Computed values

Formula, Space group, Case, Theory, Remark, Result, experiment
Ti3Al5 intermetallic, "P4/mmm, tetragonal", -, DFT-PBEsol, -, atomic volume 15.9 A^3/atom, -
In3PSb2, "I-4m2, tetragonal", -, LAK, doubtful: it includes the strain energy of another functional's geometry, E_f -0.31 eV/atom, -
RbAsTe2, "R3m, rhombohedral", -, AK13, -, mean electronic dielectric constant ε∞ 11.91; isotropically averaged refractive index n(λ → ∞) 3.451, -
In4GaBP6, "C222, orthorhombic", -, hybrid DFT (HSE06), -, theoretical smallest direct gap 1.362 eV; hole effective mass (harmonic mean over directions) 0.223 m_0, -
SiBiTe3, "P-31m, trigonal", -, rVV10, -, E_f -0.16 eV/atom, -
pyrite-type GeN2, "Pa-3, cubic", +1% biaxial strain parallel to (001), DFT (r2SCAN), -, atomic volume 8.7 A^3/atom, -
titanium(IV) oxide, "Pna2_1, orthorhombic", uniaxial [010] strain of +2%, DFT-PBEsol, -, low-frequency dielectric constant 7.3, unstrained TiO2 (phase not stated): static permittivity 100 (same at 1 MHz)
Cu2CdGeS2Te2, "Fmm2, orthorhombic", -, hybrid DFT (HSE06), -, me* 0.13 m_0, -
Na2HgCl3I, P1, on the lattice of Ag2HgCl3I, HSE06+BSE, -, binding energy E_bind of the lowest momentum-direct exciton 1.355 eV; lowest dipole-allowed exciton energy 2.580 eV, -
InGa4Sb3As2, R3m, -, PET-OMAD-S (machine-learned potential), -, C44 22.90 GPa; ν_VRH 0.288; empirically predicted hardness HV 3.776 GPa; polycrystalline longitudinal sound velocity 3.897 km s⁻¹; shear sound speed (polycrystalline) 2.127 km s⁻¹; θD^el 234.6 K, -
orthorhombic lanthanum scandium oxide, "Pnma, orthorhombic", -, DFT-PBEsol, -, atomic volume 13.1 A^3/atom, volume 13.31 Å³/atom (diffraction)
MgTiIrGa intermetallic, "F-43m, cubic", same cell size and shape as MgTiIrAl, B3LYP, -, theoretical smallest direct gap 2.116 eV, -
LaAlB2O6, R-3, -, HSE12, -, theoretical smallest direct gap 7.700 eV, -
calcium zinc oxide CaZnO2, "Cmcm, orthorhombic", -, hybrid DFT (HSE06), -, E_f -2.21 eV/atom, -
tungsten vanadium tantalum carbide WV2TaC4, "Pmm2, orthorhombic", -, hybrid DFT (HSE06), -, atomic volume 9.7 A^3/atom, -
SrGeF, R-3m, -, DFT-PBEsol, -, hole effective mass (harmonic mean over directions) 0.979 m_0; Voigt–Reuss–Hill shear modulus 36.55 GPa; polycrystalline Young's modulus (Hill) 90.94 GPa; ν_VRH 0.244; polycrystalline longitudinal sound velocity 4.712 km s⁻¹, -
Cu2ZnSiSSe3, "Cm, monoclinic", -, PBE0, -, theoretical band-gap energy 2.46 eV, -
niobium tungsten sulfide NbW3S8, "C2/m, monoclinic", -, optB88-vdW, doubtful: it includes the strain energy of another functional's geometry, E_f -0.82 eV/atom, -
TiTaMoIr, F-43m, -, DFT (r2SCAN), -, λe-ph 0.157; electronic mean free path at T = 300 K 23.27 nm, -
rubidium magnesium mercury fluoride Rb2MgHgF6, "Fm-3m, cubic", -, HSE06+BSE, -, binding energy E_bind of the lowest momentum-direct exciton 1.716 eV; n_BSE(589 nm) 1.637, -
ZnCo2Ga intermetallic, "Fm-3m, cubic", -, DFT-PBEsol, "doubtful: the average over energy may be far from the value at the Fermi level itself, and can even change the other way", density of states within about 0.2 eV of the Fermi energy 0.590 states/eV per atom, -
AcHgO6I, "P312, trigonal", -1.5% biaxial strain parallel to (0001), SCAN+rVV10, -, atomic volume 15.3 A^3/atom, -
LaCu4Pd intermetallic, "F-43m, cubic", -, DFT (r2SCAN), -, λe-ph 0.487; electronic mean free path at T = 300 K 4.671 nm, -
lead aluminum niobium oxide Pb2AlNbO6, "Fm-3m, cubic", shear strain of +2.4% between the [001] and [110] directions, AM05, -, theoretical band-gap energy 2.40 eV, -
Ba4N2HI, R-3m, -, DFT (r2SCAN), -, a 4.116 Å; lattice parameter c 45.65 Å; ρ 5.246 g/cm3; mean nearest-neighbour distance 2.931 Å; distance from iodine to the closest atom in its first coordination shell 3.640 Å; maximum distance from I to its first-shell neighbors 3.640 Å, -
magnesium silver phosphide MgAgP, "P4/nmm, tetragonal", -, DFT (r2SCAN), -, ρ 5.128 g/cm3; mean nearest-neighbour distance 2.613 Å; a 3.957 Å; lattice parameter c 6.746 Å; average Ag-site bond length (12 nearest neighbors) 2.856 Å, -
Na2Li4PSb, Pmm2, -, PBEsol+D4, doubtful: it relaxed to a cell whose proportions differ from the given one's by over 8%, low-frequency dielectric constant 14.1, -
Ba4PoTe3, "Pm-3m, cubic", -, DFT-PBEsol, -, me* 0.35 m_0, -
CoPt3Al4 intermetallic, "R3, rhombohedral", -, DFT-PBEsol, -, atomic volume 13.8 A^3/atom, -
CuIrNi2Al4 intermetallic, "Pmm2, orthorhombic", -, DFT (r2SCAN), "doubtful: the k-mesh, or the interpolation on it, may be too coarse", density of states within about 0.2 eV of the Fermi energy 0.271 states/eV per atom, -
Ba4LiZn intermetallic, "P4/mmm, tetragonal", -, DFT (r2SCAN), -, E_f -0.05 eV/atom, -
AgBS2, "C2/c, monoclinic", -2% biaxial strain parallel to (001), HSE06+D3, -, atomic volume 19.3 A^3/atom, -